Calculated properties

| Crystal | Symmetry | Case | Method | Remark | Result | experiment |
|---|---|---|---|---|---|---|
| Cs2PdPt2Se4 | Fmmm | (110) surface, 8.6 Å film | DFT (PBEsol) | - | calculated band gap 0.00 eV | - |
| Ru2IrCo | I4/mmm | - | SevenNet-l3i5 (machine-learned potential) | - | bulk modulus 290 GPa | - |
| Mg2MnSe3 | C2/m | Cl substituting for Se (site 2 of 2), 1 in 18 | DFT (PBEsol) | - | lattice constant a 6.622 Å; lattice constant b 11.44 Å; lattice constant c 3.828 Å; mean distance from the doped site to its 6 nearest neighbours 2.810 Å; change in volume per atom 0.096 % | - |
| orthorhombic GeS | Pnma, no. 62 | nanosheet, 2L | PBE0@PBE | - | electron affinity 2.86 eV | GeS (Pnma): electron affinity 4.11 eV (photoemission ionisation energy minus band gap) |
| monoclinic ordered Zr$_{0.5}$Ti$_{0.5}$O$_{2}$ | C2/m, no. 12 | (100) surface, 5.1 Å thin film | revPBE | - | ionization potential 5.42 eV | - |
| BiSeCl | Pnma | (001) surface, 11.2 Å film | HSE06@PBE | - | calculated smallest direct gap 2.467 eV | - |
| tetragonal TiAg | P4/nmm, no. 129 | (110) surface, 4.0 Å thin film | DFT-LDA | - | surface energy 1.88 J/m2 | - |
| orthorhombic MgSiN$_{2}$ | - | - | DFT (PBE) | - | volume 10.9 Å³/atom | - |
| CaAlAs | P3m1 | neutral As vacancy, 27-atom cell, from the pure elements | LAK | doubtful: it includes the strain energy of another functional's geometry | formation energy 2.68 eV | - |
| monoclinic BiSbSe$_{2}$I$_{2}$ | P2$_{1}$/m, no. 11 | nanosheet, 2L | PBE+D4 | - | ionization potential 5.69 eV | - |
| WMoSeTe3 | Cm | neutral Te vacancy (site 6 of 6), 24-atom cell, from the pure elements | rev-vdW-DF2 | - | formation energy 2.81 eV | - |
| AlB2-type TaB$_{2}$ | P6/mmm, no. 191 | (11$\bar{2}$0) surface, 7.7 Å thin film | DFT (PBEsol) | - | mean distance to the nearest neighbour 1.976 Å; distance between the film's outermost nuclei 6.196 Å; shortest distance between two atoms 1.745 Å | - |
| Al2InGaO6 | R3 | - | B3LYP | - | calculated band gap 5.20 eV | - |
| BeZrB | - | slab model of the (11$\bar{2}$0) surface, about 8 Å thick, orientation given in the ordered crystal's axes, with gallium in place of the outermost beryllium | r2SCAN meta-GGA | - | calculated band gap 0.00 eV | - |
| Cu2ZnSnS4 | I-4 | neutral Sn vacancy, 32-atom cell, from the pure elements | AM05 | doubtful: it includes the strain energy of another functional's geometry | formation energy 3.32 eV | - |
| SbI$_{3}$ | - | nanosheet | DFT (PBEsol) | - | ionization potential 6.09 eV | - |
| hexagonal TiWN$_{2}$ | P$\bar{6}$m2, no. 187 | C-on-N substitution ($\mathrm{C_{N}}$), x_C = 5.56% | DFT (PBEsol) | - | lattice constant a 2.849 Å; lattice constant c 5.573 Å; mean distance from the doped site to its 6 nearest neighbours 2.156 Å; change in volume per atom 0.315 % | - |
| hexagonal WO3 | P6/mmm | (11-20) surface, 8.6 Å film | HSEsol | - | calculated smallest direct gap 1.788 eV | bulk WO3 (P21/c): smallest direct gap 3.5 eV (direct optical gap, photoelectrochemical) |
| monoclinic W$_{2}$MoGeSi$_{5}$ | Cm, no. 8 | (010) surface, 6.8 Å thin film | DFT (PBEsol) | - | work function 4.38 eV | - |
| orthorhombic AuCuSn$_{8}$ | C222, no. 21 | - | r2SCAN meta-GGA | doubtful: it includes the strain energy of another functional's geometry | formation energy 0.09 eV/atom | - |
| monoclinic Pt$_{3}$TeSe$_{5}$ | Cm, no. 8 | neutral Se vacancy ($\mathrm{V_{Se}}$) (site 5 of 5), supercell size: 27 atoms | PBE+D3(BJ) | - | density of states within about 0.4 eV of the Fermi level 0.366 states/eV per atom | - |
| rhombohedral GeBi$_{2}$S$_{2}$Te$_{2}$ | R3m, no. 160 | - | r²SCAN+rVV10 | doubtful: it includes the strain energy of another functional's geometry | formation energy -0.29 eV/atom | - |
| MgZnO2 | R-3m | - | HSE06@PBE | - | calculated band gap 4.47 eV | Mg0.5Zn0.5O (alloy): band gap 4.5 eV (film, metastable solid solution) |
| NiAs-type CrSb | P6$_{3}$/mmc, no. 194 | (10$\bar{1}$0) surface, 13.5 Å thin film | DFT-LDA | - | mean distance to the nearest neighbour 2.642 Å; distance between the film's outermost nuclei 12.38 Å; shortest distance between two atoms 2.632 Å | - |
| rhombohedral ZnPO$_{3}$ | R3, no. 146 | - | SevenNet-0+D3(BJ) (machine-learned potential) | - | volume 14.5 Å³/atom | - |
| tetragonal ordered Hf$_{0.75}$Ti$_{0.25}$O$_{2}$ | I$\bar{4}$2m, no. 121 | - | DFT-LDA | - | lattice constant a 4.959 Å; lattice constant c 10.21 Å | - |
| RuNiAl2 | P4/mmm | (110) surface, 4.2 Å film | r2SCAN meta-GGA | - | work function 4.84 eV | - |
| monoclinic ordered GeS$_{0.5}$Se$_{0.5}$ | P2$_{1}$/m, no. 11 | nanosheet, 3L | DFT-LDA | doubtful | electron effective mass 0.31 m_e | - |
| trigonal Te | - | (0001) surface, 11.9 Å thin film | DFT (PBEsol) | - | ionization potential 5.23 eV | Te (P3121): ionisation energy 4.9 eV (sum of gap and electron affinity) |
| monoclinic ordered Al$_{1.5}$Ga$_{0.5}$O$_{3}$ | Cm, no. 8 | H-on-O substitution ($\mathrm{H_{O}}$) (site 3 of 6), 1 out of 24 | r2SCAN meta-GGA | - | substitution energy 7.80 eV | - |
| WMoO6 | P4/n | N substituting for O (next to 1 Mo), 4.17% N | DFT (PBEsol) | - | lattice constant a 5.232 Å; lattice constant c 7.927 Å; mean distance from the doped site to its nearest neighbour 1.749 Å; change in volume per atom 0.658 % | - |
| Ag | - | (0001) film, about 14 Å thick, with In for the outermost Ag | vdW-DF-C09 | - | work function 3.80 eV | - |